[DFT-LDA] MgV2O6 (C2/m), Br substituting for O (2-fold site), 1 in 36: net spin moment of the cell = 1 μB, largest spin moment on one atom = 0.834 μB
[DFT-LDA] BiAlO3 (Pcca, orthorhombic) (remark: doubtful: it includes the strain energy of another functional's geometry): formation energy = -2.45 eV per atom
[r²SCAN] Ga2AlNP2 (I-4m2), (100) surface, 3.6 Å film: surface energy = 0.68 J/m²
[WC] V4Cr2Mn3(11-20) surface (P-3m1, trigonal), 8.0 Å thick layer (remark: doubtful: it includes the strain energy of another functional's geometry): surface energy = 3.48 J/m²
[r²SCAN] Co7Pt3 (C2/m, monoclinic): longitudinal speed of sound in a polycrystal = 5.036 km/s, transverse speed of sound in a polycrystal = 2.671 km/s, elastic Debye temperature = 383.6 K
[PBEsol+DMFT] Mn3Pd12Sb (P4/mmm, tetragonal): largest lasting moment of a d shell in the paramagnet = 4.166 μB, largest instantaneous moment of a d shell = 4.240 μB
[r2SCAN+SOC] NbTi2C3(10-10) surface (P-3m1, trigonal), 8.0 Å thick layer: work function = 4.00 eV
[optB88-vdW] BaCu6As2 (P4/mmm, tetragonal), Ge on the As site (Ge_As), 25% Ge substitution: density of states within about 0.4 eV of the Fermi level = 0.330 states/eV per atom
[GGA-PBEsol] Nb11W (Immm, orthorhombic): bulk modulus = 191 GPa
[r²SCAN] IrCo2Ga (F-43m, cubic): volume = 12.5 Å³ per atom
[r²SCAN] TaPd2 (Immm, orthorhombic): volume = 15.5 Å³ per atom; vs measured: volume 15.36 Å³/atom (diffraction)
[r²SCAN] La3Se4 (I-43d, cubic), Zr on the La site (Zr_La), 1 of 12 replaced: lattice constant a = 9.093 Å, mean distance from the doped site to its 8 nearest neighbours = 3.063 Å, change in volume per atom = -0.432 %